When Cu3PS2Se2 in Pmn2_1 is calculated with r²SCANh, the computed smallest valence-to-conduction band separation at the same k-point is 1.59 eV, the computed band gap with SOC is 1.58 eV, the density ρ is 4.91 g/cm^3 and the E_compound − E_competing phases is 20 meV per atom.
We ran HSE06+D3 on Tl2NbOF5 in I4mm and found that its computed smallest valence-to-conduction band separation at the same k-point is 5.67 eV, its computed band gap with SOC is 5.42 eV, its density ρ is 5.41 g/cm^3 and its E_compound − E_competing phases is 29 meV per atom.
When GeIn2Na2Se6 in Cc is calculated with HSE, the computed smallest valence-to-conduction band separation at the same k-point is 2.37 eV and the computed band gap with SOC is 2.28 eV. Experimentally, GeIn2Na2Se6 (Cc) has a band gap of 2.47 eV (powder, UV-vis-NIR diffuse reflectance) and a band gap of 2.47 eV (monoclinic).
We ran HSE on ordered Cd0.5Zn0.5S in P-4m2 and found that its computed smallest valence-to-conduction band separation at the same k-point is 2.54 eV and its computed band gap with SOC is 2.52 eV.
When MnTa2O6 in P42/mnm is calculated with HSE, the computed smallest valence-to-conduction band separation at the same k-point is 3.12 eV.
When CaI3In in Cmcm is calculated with HSE, the computed smallest valence-to-conduction band separation at the same k-point is 3.80 eV.
When Ba2Se4Ti in P2_1/m is calculated with HSEsol, the computed smallest valence-to-conduction band separation at the same k-point is 2.66 eV, the computed band gap with SOC is 2.63 eV, the density ρ is 4.99 g/cm^3 and the E_compound − E_competing phases is -13 meV per atom.
When Ba3HfO15Ta4 in P4/mbm is calculated with HSE, the computed smallest valence-to-conduction band separation at the same k-point is 3.80 eV.
We ran HSE on Cu2HgSiTe2Se2 in C2 and found that its computed smallest valence-to-conduction band separation at the same k-point is 0.84 eV and its computed band gap with SOC is 0.73 eV.
When Ge2Li4N6Sr3 in C2/m is calculated with HSE, the computed smallest valence-to-conduction band separation at the same k-point is 3.62 eV and the computed band gap with SOC is 3.39 eV.
We ran HSE on Cu2Ga2SeTe3 in C2 and found that its computed smallest valence-to-conduction band separation at the same k-point is 1.32 eV.
We ran HSE on indium nitride and found that its computed smallest valence-to-conduction band separation at the same k-point is 0.67 eV. Measurements on it find a band gap of 0.7 eV (wurtzite, 298 K, approximate).
We ran HSE06+D3 on Al2GeSe in I-42d and found that its computed smallest valence-to-conduction band separation at the same k-point is 1.95 eV, its computed band gap with SOC is 1.73 eV, its density ρ is 3.72 g/cm^3 and its E_compound − E_competing phases is 46 meV per atom.
We ran HSE on rutile tin dioxide in P4_2/mnm and found that its computed smallest valence-to-conduction band separation at the same k-point is 2.84 eV. As measured, SnO2 (P42/mnm) has a band gap of 3.6 eV (tetragonal).
We ran HSE on wurtzite-stannite Cu2MgSe4Si and found that its computed smallest valence-to-conduction band separation at the same k-point is 2.15 eV and its computed band gap with SOC is 2.11 eV.
When HfO6Pb2Zr in Cm is calculated with HSE, the computed smallest valence-to-conduction band separation at the same k-point is 3.69 eV and the computed band gap with SOC is 3.41 eV.
We ran HSE on NaCaBr3 in R-3 and found that its computed smallest valence-to-conduction band separation at the same k-point is 5.86 eV.
We ran HSE06+D3 on silicon diselenide in P4_2/nmc and found that its computed smallest valence-to-conduction band separation at the same k-point is 2.12 eV, its computed band gap with SOC is 1.80 eV, its density ρ is 4.42 g/cm^3 and its E_compound − E_competing phases is 43 meV per atom. Measurements on SiSe2 (phase not stated) find a band gap of 2.4 eV and a density of 3.665 g/cm³.
When CaLi3MnN3 in R-3 is calculated with HSE, the computed smallest valence-to-conduction band separation at the same k-point is 2.77 eV. Experiment gives CaLi3MnN3 (R-3) a band gap of 1.19 eV (powder, diffuse reflectance).
We ran HSE on rock salt lead polonide and found that its computed smallest valence-to-conduction band separation at the same k-point is 0.67 eV.
We ran HSEsol on In6WO12 in R-3 and found that its computed smallest valence-to-conduction band separation at the same k-point is 3.83 eV, its density ρ is 7.77 g/cm^3 and its E_compound − E_competing phases is 12 meV per atom.
We ran HSE on TaNbO4 in I41 and found that its computed smallest valence-to-conduction band separation at the same k-point is 1.50 eV and its computed band gap with SOC is 1.20 eV.
When HgRb2S4Sn in I-4 (non-spin-polarized) is calculated with HSE, the computed smallest valence-to-conduction band separation at the same k-point is 2.34 eV and the density ρ is 4.13 g/cm^3.
We ran HSE on AlGa2InO6 in Pna2_1 and found that its computed smallest valence-to-conduction band separation at the same k-point is 4.20 eV, its computed band gap with SOC is 4.20 eV, its density ρ is 5.88 g/cm^3 and its E_compound − E_competing phases is 46 meV per atom.
When cubic antiperovskite Mg3NSb is calculated with HSE, the computed smallest valence-to-conduction band separation at the same k-point is 1.56 eV and the computed band gap with SOC is 1.26 eV. In the lab, Mg3NSb (Pm-3m) shows a smallest direct gap of 1.3 eV (film, 295 K, optical absorption onset).
When Zn2MnO4 in Pbam is calculated with HSE, the computed smallest valence-to-conduction band separation at the same k-point is 3.44 eV.
When AlNaSe2 in I4/mcm is calculated with r²SCAN+rVV10, the computed smallest valence-to-conduction band separation at the same k-point is 3.32 eV.
We ran HSE on NO3Sr2Ta in Immm and found that its computed smallest valence-to-conduction band separation at the same k-point is 1.84 eV and its computed band gap with SOC is 1.82 eV.
When O16PbTi7 in P1 is calculated with r²SCANh, the computed smallest valence-to-conduction band separation at the same k-point is 3.50 eV, the computed band gap with SOC is 3.42 eV, the density ρ is 4.99 g/cm^3 and the E_compound − E_competing phases is 34 meV per atom.
We ran r²SCAN on F6MnZn in R-3 and found that its computed smallest valence-to-conduction band separation at the same k-point is 2.98 eV.
When CaO9Zr4 in C2/m is calculated with HSE, the computed smallest valence-to-conduction band separation at the same k-point is 3.46 eV.
We ran HSE on CdZn4Te5 in I-4 and found that its computed smallest valence-to-conduction band separation at the same k-point is 2.13 eV and its computed band gap with SOC is 1.82 eV.